Crystal, Space group, Case, measured, Method, Remark, Result
ordered Hf₀.₅Zr₀.₅O₂, I4₁/a, "(001) biaxial strain, ε = +4.5%", -, GGA-PBEsol, doubtful, c lattice constant 10.16 Å; shortest Hf nearest-neighbour distance 2.071 Å; d_max from Hf to its first coordination shell 2.071 Å; lattice strain perpendicular to the (001) planes -1.452 %
NbZrCN, P4/mmm, uniaxial strain ∥ [100]: -0.5%, -, GGA-PBEsol, -, c lattice constant 4.537 Å; ρ_calc 7.685 g/cm^3; mean distance to the closest neighbouring atom 2.237 Å; shortest Nb nearest-neighbour distance 2.237 Å; d_max from Nb to its first coordination shell 2.269 Å; mean lateral strain ε_lat 0.132 %
YSeH, P6̄m2, uniaxial strain ∥ [112̄0]: -1.2%, unstrained YSeH (P-6m2): c = 3.888 Å, GGA-PBEsol, -, c lattice constant 3.853 Å; ρ_calc 5.908 g/cm^3; mean distance to the closest neighbouring atom 2.414 Å; shortest H nearest-neighbour distance 2.172 Å; d_max from H to its first coordination shell 2.188 Å; mean lateral strain ε_lat 0.243 %
Sr₂HfRuO₆ (strontium hafnium ruthenium oxide), I4/m, "(100) biaxial strain, ε = -1%", -, GGA-PBEsol, -, c lattice constant 7.960 Å; ρ_calc 7.298 g/cm^3; mean distance to the closest neighbouring atom 2.098 Å; shortest Hf nearest-neighbour distance 2.024 Å; d_max from Hf to its first coordination shell 2.044 Å; lattice strain perpendicular to the (100) planes 0.889 %